Mg5SeS4 (I-4), temperature: 300 by Boltzmann equation in PET-MAD, on a structure that the potential relaxed and DFT didn't → direction-averaged lattice thermal conductivity at 300 K from the phonon BTE with a machine-learning interatomic potential 16.47 W/(m·K), κ_L along the highest-κ_L direction (BTE, MLIP, 300 K) 16.75 W/(m·K), MLIP-BTE phonon thermal conductivity at 300 K, minimised over all directions 15.93 W/(m·K), ratio of largest to smallest principal lattice thermal conductivity at 300 K from the phonon Boltzmann equation with a machine-learnt potential 1.05, orientation-averaged phonon thermal conductivity at 300 K excluding phonon-isotope scattering (BTE with MLIP force constants) 17.32 W/(m·K), average phonon linewidth-to-frequency ratio at 300 K from the Boltzmann transport equation with a machine-learned interatomic potential 0.62 %
Cu2In2SeS3 (C2) by Boltzmann equation in r2SCAN → fractional contribution of intermode tunnelling to κ_ph at T = 300 K from the phonon Boltzmann equation in r2SCAN 1.55 %, max-to-min anisotropy ratio of the phonon thermal conductivity at 300 K from r²SCAN BTE calculations 1.20, lattice thermal conductivity along the least conductive direction at 300 K (BTE, r2SCAN) 6.36 W/(m·K), average phonon broadening relative to mode frequency at 300 K from the BTE with the r2SCAN functional 2.80 %, average lattice thermal conductivity at 300 K (r2SCAN) 6.9 W/(m·K)
Bi2O2(TeO3) (P1) by r2SCAN+rVV10 → frequency of the lowest Γ-point optical mode 32 cm^-1, highest optical phonon frequency for q → 0 including the nonanalytic term 771 cm^-1, out-of-plane static relative permittivity ε_r 18.18
pyroxmangite (manganese(II) metasilicate) by r2SCAN+U, Reuss's bound at 300 K → Reuss bound on the bulk modulus at T = 300 K calculated with r²SCAN+U 90.9 GPa [lab value: MnSiO3 (clinopyroxene P21/c): bulk modulus = 102 GPa]
Nb₄HfN (P4/nmm), spin-orbit: if heavy by Eliashberg theory (on r2SCAN's linear response, with PBEsol's spin-orbit correction) → ξ_0 (clean limit, r2SCAN + any SOC correction) 25 nm, r2SCAN pairing gap variation over the Fermi surface, with spin-orbit correction if any 23 %, λ_ep⟨(ħω)²⟩ in r²SCAN, including any correction for spin–orbit coupling 404 meV²
AlMgB₆ (Cmce) by r2SCAN → r2SCAN electronic dielectric constant 10.67
InCd₃ (R3̄m) by r2SCAN+rVV10 → formation energy per atom 0.02 eV/atom
AlTlLi₂(331) slab (F4̄3m) by r2SCAN → surface formation energy 0.60 J m-2
In₃AuPt₂Zr₃Li₂(102) slab (I4̄m2) by r2SCAN (remark: may be polar) → surface formation energy 1.63 J m-2
chalcopyrite silver indium ditelluride, temperature: 600, bands: hse06, carriers: holes, doping: 19 by AMSET without the carriers' screening of phonons (r2SCAN's bands fitted to HSE06's, with spin-orbit coupling) → AMSET-calculated hole mobility μ_h at 600 K 43 cm²/(V s), second-best-axis μ_p at 600 K computed with AMSET 41 cm²/(V s), Fröhlich scattering fraction for holes in the impurity-free crystal at 600 K 90 %, hole POP scattering rate at 600 K (undoped crystal) 70.0 per ps, μ_h (p = 10¹⁹ cm⁻³, 600 K, AMSET) 35 cm²/(V s), AMSET electrical conductivity at 600 K for a hole concentration of 10¹⁹ cm⁻³ 56 S/cm
SnAs₂ (Pnnm) by a learned potential, on a structure that the potential relaxed and DFT didn't → MLIP-relaxed volume (no DFT relaxation) 24.15 Å³ per atom, MLFF formation energy E_form of the MLFF-optimised structure without DFT re-optimisation 0.007 eV/atom, ΔE_MLIP vs. competing phases (MLIP-relaxed, not DFT-relaxed) 79 meV/atom
CaIn2Se3 (P-3m1) by r2SCAN+rVV10 → total magnetic moment per atom 0.00 μ_B/atom
VNbLaBaO₆ (C2/m) by r2SCAN → formation energy per atom -3.20 eV/atom
NaGeSi5 (Pnma) by r2SCAN → mass per unit volume 2.88 g/cm3, E_compound − E_competing phases 105 meV/atom, E_coh per atom 4.00 eV/atom, DOS(E_F) 0.27 per eV per atom
RhPt2 (P-3m1), (0001) surface by r2SCAN+rVV10 → surface formation energy 1.95 J m-2
LiSc3O3 (Pm-3m) by r2SCAN → calculated bandgap 0.00 eV
ReScC₂ (P6₃/mmc) by r2SCAN → bulk elastic modulus 289 GPa
PtHo₂ (Pnma) by r2SCAN → formation energy per atom -1.07 eV/atom
NbCuO₃ (R3c), gap: HSE06, wavelength: 193, period: 100, width: 30, height: 150 by an index that was given by hand (remark: with an index that was given by hand) → extinction ratio of the wire grid at 193 nm 59.5 dB, WGP transmittance at 193 nm 28 %, real part of the film's complex refractive index at 193 nm 2.21, extinction coefficient k of the film at 193 nm 1.18
Rh₂FeSc(112) slab (P4/mmm) by r2SCAN → workfunction 3.77 eV
Ti₃ON (R3̄) by r2SCAN → V/N 11.1 Å³ per atom
MgO (Fm-3m) by r2SCAN → mean linear thermal expansion coefficient at 300 K within the full quasi-harmonic approximation (r2SCAN) 11.2 ppm/K, fraction of the positive contribution to thermal expansion canceled by modes with negative Grüneisen parameters at 300 K (r2SCAN) 0.00 % [lab value: linear thermal expansion coefficient = 14 10⁻⁶/K (ceramic, mean)]
SnFe₈ (R3̄) by r2SCAN → V/N 12.6 Å³ per atom
InBiS₃ (Pnma) by r2SCAN+rVV10 → mass per unit volume 5.84 g/cm3, E_compound − E_competing phases -6 meV/atom, E_coh per atom 3.49 eV/atom
PtZrSi (F4̄3m) by r2SCAN → V/N 19.0 Å³ per atom [lab value: PtZrSi (Pnma): volume = 16.17 Å³/atom (295 K, diffraction)]
BaGaO3 (Cmcm) by r2SCAN → calculated E_g^dir 0.54 eV
Ta₃LaSr₂O₁₁ (Pn3̄) by PBE0 → total magnetic moment per atom 0.00 μ_B/atom
TmGeO (P6₃mc) by r2SCAN (remark: 4f moments left out) → total magnetic moment per atom 0.00 μ_B/atom
NbC₆ (R3̄m) by r2SCAN → formation energy per atom 0.68 eV/atom
ZnHf₂Ge₂As₂ (P4̄m2) by r2SCAN → mass per unit volume 9.12 g/cm3, E_coh per atom 4.58 eV/atom, DOS(E_F) 0.17 per eV per atom
Sn₂TlBr₅(110) slab (P2₁/c) by r2SCAN+rVV10 → surface formation energy 0.24 J m-2
PbIn₃Ni₄Ti₄Li₃ (R3m), temperature: 300 by Boltzmann equation in PET-OMat, on a structure that the potential relaxed and DFT didn't → direction-averaged lattice thermal conductivity at 300 K from the phonon BTE with a machine-learning interatomic potential 4.59 W/(m·K), κ_L along the highest-κ_L direction (BTE, MLIP, 300 K) 4.71 W/(m·K), MLIP-BTE phonon thermal conductivity at 300 K, minimised over all directions 4.35 W/(m·K), ratio of largest to smallest principal lattice thermal conductivity at 300 K from the phonon Boltzmann equation with a machine-learnt potential 1.08, orientation-averaged phonon thermal conductivity at 300 K excluding phonon-isotope scattering (BTE with MLIP force constants) 4.65 W/(m·K), average phonon linewidth-to-frequency ratio at 300 K from the Boltzmann transport equation with a machine-learned interatomic potential 0.97 %